HSE06 run on In5Bi2Te in Fmm2, neutral bismuth vacancy, 32-atom cell finished: density of states N(E) averaged over approximately EF ± 0.4 eV = 0.374 states/eV per atom
PBEsol run on Pt2CuAl in P4/mmm, germanium at the platinum position, 1 in 16 finished: density of states N(E) averaged over approximately EF ± 0.4 eV = 0.281 states/eV per atom
MS-B86bl run on Sc4IrAl3 in Pmmm, neutral Sc vacancy (next to 6 Al, 2 Ir and 6 Sc), 32-atom cell finished: density of states N(E) averaged over approximately EF ± 0.4 eV = 0.438 states/eV per atom
r2SCAN run on MgAu6 in P4/mmm, neutral gold vacancy (12-fold site), 28-atom cell finished: density of states N(E) averaged over approximately EF ± 0.4 eV = 0.271 states/eV per atom
HSE06 run on BaSbAs2 in C2/m finished: density of states N(E) averaged over approximately EF ± 0.4 eV = 0.043 states/eV per atom
r2SCAN run on MgAg6Bi in P-6m2 finished: density of states N(E) averaged over approximately EF ± 0.4 eV = 0.324 states/eV per atom
PBEsol run on MgCuSi in P31m, neutral magnesium vacancy, 27-atom cell finished: density of states N(E) averaged over approximately EF ± 0.4 eV = 0.401 states/eV per atom
MS-PBEl run on gamma′-Ni3Al finished: density of states N(E) averaged over approximately EF ± 0.4 eV = 0.559 states/eV per atom, spin polarization near EF = -46.69 %, maximum site-projected spin moment = 0.349 μ_B; vs observed: ordered moment 0.075 μB (cubic Cu3Au type (L1_2), for Ni, magnetisation)
r2SCAN+rVV10 run on NiGaSn2O6 in R3 finished: density of states N(E) averaged over approximately EF ± 0.4 eV = 0.218 states/eV per atom, spin polarization near EF = -65.99 %, maximum site-projected spin moment = 1.516 μ_B
r2SCAN run on Hf2InN in R-3m, P substituting for N, 1 in 7 finished: density of states N(E) averaged over approximately EF ± 0.4 eV = 0.369 states/eV per atom
HSE12s+SOC run on SrCuO2 in Cmmm finished: density of states N(E) averaged over approximately EF ± 0.4 eV = 0.148 states/eV per atom
PBEsol run on Nb3SnS6 in P6_322, tantalum at the niobium position (site 2 of 2), 1 in 12 finished: density of states N(E) averaged over approximately EF ± 0.4 eV = 0.327 states/eV per atom
OFR2 run on Sn2GeSi4C3 in Cm finished: density of states N(E) averaged over approximately EF ± 0.4 eV = 0.177 states/eV per atom
r2SCAN run on Co21Ni2Pt in Immm finished: density of states N(E) averaged over approximately EF ± 0.4 eV = 0.868 states/eV per atom, spin polarization near EF = -69.88 %, maximum site-projected spin moment = 1.986 μ_B, ΔH_mix relative to Co7Pt (Fm-3m) and Co7Ni (Fm-3m) = 1.195 meV per atom
HISS run on Mg2PtPd3 in Cmmm finished: density of states N(E) averaged over approximately EF ± 0.4 eV = 0.283 states/eV per atom
GFN1-xTB (tight binding) run on Si5C in P2/m, antimony at the silicon position (site 3 of 5), 1 in 20 finished: density of states N(E) averaged over approximately EF ± 0.4 eV = 0.270 states/eV per atom